| Formula | Space group | System | Functional | Remark | Result | lab value |
|---|---|---|---|---|---|---|
| TaMn2 | P63/mmc | - | HSE06+D3 | in its own antiferromagnetic order | net magnetization 0.00 μB/atom | - |
| Mn3Al2Si3O12 | Ia-3d | - | vdW-DF3-opt2 | - | G_iso 84.8 GPa; isotropic modulus of elasticity E 218 GPa; polycrystalline Poisson's ratio ν 0.283; elastic stiffness constant C11 286 GPa; elastic stiffness constant C12 108 GPa; elastic stiffness constant C13 108 GPa | shear modulus 96.3 GPa (spessartite, garnet, single crystal, 298 K, 95 mol% spessartite), Poisson's ratio 0.274 (garnet, 298 K, Hill average from single-crystal constants, resonance), C11 309.5 GPa (spessartite, garnet, single crystal, 298 K, 95 mol% spessartite), C12 113.5 GPa (spessartite, garnet, single crystal, 298 K, 95 mol% spessartite) |
| zircon-type ScPO4 | I41/amd | - | r2SCAN0 | - | calculated minimum direct energy gap 8.22 eV | - |
| Na2Ti6O13 | C2/m | - | hybrid DFT (HSE06) | - | calculated minimum direct energy gap 4.70 eV | band gap 3.5 eV (powder) |
| cubic KCoF3 | - | - | revTPSS | - | calculated minimum direct energy gap 0.72 eV | - |
| KLuW2O8 | C2/c | - | MS2 | - | average volume per atom 12.8 Å^3/atom | volume 12.85 Å³/atom (293 K, diffraction) |
| NdTe2 | P4/nmm | at the r2SCAN+rVV10 geometry | r2SCAN+U, with Nd³⁺ and U = 5 eV | - | calculated energy gap 0.00 eV | band gap 0.48 eV |
| yellow-phase CsPbI3 | - | - | hybrid DFT (HSE06) | - | calculated minimum direct energy gap 3.30 eV | - |